Computed values

* potassium zinc palladium fluoride (K₃Zn₂PdF₉) (#164): HSE06 computed least direct gap 3.84 eV
* SrCu2(SeO3)2Cl2 (P21): HSE06 computed least direct gap 3.62 eV
* calcium tungsten oxide (Ca₃WO₆) (#148): HSE06 computed least direct gap 4.90 eV, computed band gap with spin-orbit coupling 4.83 eV, computed least direct gap with spin-orbit coupling 4.83 eV; vs experiment: Ca3WO6 (P21/c): band gap = 3.6 eV (powder, diffuse reflectance)
* K2ThF6 (P-62m): HSE06 computed least direct gap 8.98 eV, computed band gap with spin-orbit coupling 8.80 eV, computed least direct gap with spin-orbit coupling 8.90 eV
* beryllium rhenium oxide (BeRe₂O₈) (#164): HSE06 computed least direct gap 5.23 eV, computed band gap with spin-orbit coupling 5.15 eV, computed least direct gap with spin-orbit coupling 5.21 eV
* rubidium silver magnesium chloride (Rb₃AgMg₂Cl₈) (#164): HSE06 computed least direct gap 5.09 eV, computed band gap with spin-orbit coupling 5.06 eV
* CsAgBeCl4 (P21/m): HSE06 computed least direct gap 5.13 eV, computed band gap with spin-orbit coupling 5.02 eV
* thallium indium vanadium bromide (Tl₂InVBr₆) (#2): HSE06 computed least direct gap 1.51 eV, computed band gap with spin-orbit coupling 1.49 eV
* CoMnGaO4 (P4122): HSE06 computed least direct gap 3.37 eV
* RbNpH₂Cl₈ (#2): HSE06 computed least direct gap 2.68 eV
* rubidium scandium oxide (Rb₃ScO₃) (#12): HSE06 computed least direct gap 4.02 eV, computed band gap with spin-orbit coupling 4.02 eV
* Sr2LaPtO6 (P21/c): HSE06 computed least direct gap 1.01 eV
* radium iron oxide (RaFeO₃) (#160): HSE06 computed least direct gap 2.05 eV, computed band gap with spin-orbit coupling 1.96 eV
* C₁₈H₂₈CoF₆O₆ (#2): HSE06 computed least direct gap 3.76 eV
* Li₂HfZrO₂N₂ (#123): HSE06 computed least direct gap 0.66 eV, computed band gap with spin-orbit coupling 0.58 eV, computed least direct gap with spin-orbit coupling 0.58 eV
* Tl2Cu2ThSe4 (C2/m): HSE06 computed least direct gap 1.75 eV, computed band gap with spin-orbit coupling 1.65 eV, computed least direct gap with spin-orbit coupling 1.74 eV
* Na2GeSe3 (P21/c): r2SCAN+rVV10 computed least direct gap 2.16 eV; vs experiment: band gap = 2.6 eV (absorption edge in optical transmission)
* lanthanum chromium plutonium oxide (LaCrPuO₆) (#163): HSE06 computed least direct gap 2.00 eV
* sodium barium plutonium oxide (NaBa₄Pu₃O₁₂) (#12): HSE06 computed least direct gap 2.74 eV
* MgFeV(P₂O₇)₂ (#1): r2SCAN+U computed least direct gap 1.54 eV
* sodium cobalt chloride (Na₆CoCl₈) (#166): HSE06 computed least direct gap 4.62 eV
* molybdenum oxide (MoO₃) (#7): HSE06 computed least direct gap 3.61 eV, computed band gap with spin-orbit coupling 3.48 eV; vs experiment: MoO3 (orthorhombic alpha-MoO3, Pnma): smallest direct gap = 3.2 eV (nanostructure, diffuse reflectance spectroscopy); MoO3 (α, orthorhombic): band gap = 3.0 eV (bulk, approximate value)
* Eu(SeO₃)Br (#62): HSE06 computed least direct gap 2.26 eV
* PdPO₄·H₂O (#15): HSE06 computed least direct gap 2.77 eV
* TeSe₂ (#3): HSE06 computed least direct gap 1.03 eV, computed band gap with spin-orbit coupling 0.72 eV, computed least direct gap with spin-orbit coupling 0.85 eV
* francium thallium sulfide (FrTlS) (#62): HSE06 computed least direct gap 2.35 eV, computed band gap with spin-orbit coupling 2.18 eV, computed least direct gap with spin-orbit coupling 2.30 eV
* yttrium rhodium neptunium oxide (YRhNpO₆) (#163): HSE06 computed least direct gap 2.89 eV
* CuMnPtS4 (Imma): HSE06 computed least direct gap 0.79 eV
* La2Ag2O2SeS (P4mm): HSE06 computed least direct gap 2.24 eV, computed band gap with spin-orbit coupling 2.18 eV
* K₂TaCl₄F₂ (#12): HSE06 computed least direct gap 2.49 eV
* magnesium beryllium hydride (MgBeH₄) (#141): HSE06 computed least direct gap 5.76 eV, computed band gap with spin-orbit coupling 5.07 eV
* lithium nickel chloride (Li₂NiCl₅) (#63): HSE06 computed least direct gap 1.25 eV